{"formula": "CdGa2SnO6", "sg": "C2/c", "case": "Bi substituting for Sn, 1 in 4", "xc": "r2SCAN", "a [Å]": 10.90, "lattice constant b [Å]": 9.296, "lattice parameter c [Å]": 5.979, "mean dopant–neighbour distance over the 6 closest atoms [Å]": 2.243, "relative variation of the volume per atom [%]": 1.661}
{"formula": "Al₃Cu₂Ag₃", "sg": "P3m1, #156", "case": "(112̄0) slab, t_film = 7.1 Å", "xc": "PBEsol", "E_surf [J/m^2]": 1.10}
{"formula": "In₈Pt₆Si", "sg": "R3̄, #148", "xc": "HSE06", "V/N [Å³/atom]": 19.4}
{"formula": "Mg₂PN₃", "sg": "Cmc2₁, #36", "xc": "HSE06", "calculated maximum gap around the Fermi energy [eV]": 5.080, "calculated ε(lowest unoccupied) − ε(highest occupied) [eV]": 5.080, "lab value": "band gap 5.0 eV (powder, diffuse reflectance)"}
{"formula": "Al₂In₃AsSb₄", "sg": "I4̄m2, #119", "case": "(100) slab, t_film = 8.9 Å", "xc": "r2SCAN", "electron affinity χ [eV]": 3.98}
{"formula": "Ti₂CSb", "sg": "R3̄m, #166", "case": "(112̄0) slab, t_film = 4.8 Å", "xc": "r2SCAN", "electron work function [eV]": 4.17}
{"formula": "Ni₂MgP₂", "sg": "I4/mmm, #139", "case": "iron-for-nickel substitution, 1/10 substitution", "xc": "HISS", "density of electronic states g(E) within roughly 0.4 eV on either side of the Fermi level [states/eV per atom]": 0.271}
{"formula": "KTaO3", "sg": "C2/m", "case": "Ge substituting for Ta, 1 in 6", "xc": "HSE06", "substitutional energy [eV]": 7.00}
{"formula": "PtPdCu2", "sg": "Fm-3m", "case": "(110) surface, 6.3 Å film", "xc": "HISS+SOC", "remark": "doubtful: it includes the strain energy of another functional's geometry", "E_surf [J/m^2]": 1.57}
{"formula": "Sn₂TaSe₆", "case": "neutral selenium-on-tin antisite defect in a sheet, periodic cell with 27 atoms", "xc": "r2SCAN", "electron work function [eV]": 5.23}
{"formula": "Hf2TiMo9", "sg": "Immm", "xc": "r²SCAN+SOC", "V/N [Å³/atom]": 16.4}
{"formula": "Al₅Pd", "sg": "I4/mcm, #140", "case": "neutral missing palladium atom, periodic cell with 48 atoms", "xc": "r2SCAN", "average outward breathing displacement of the defect's nearest neighbours [Å]": -0.071, "largest displacement of a host atom [Å]": 0.105}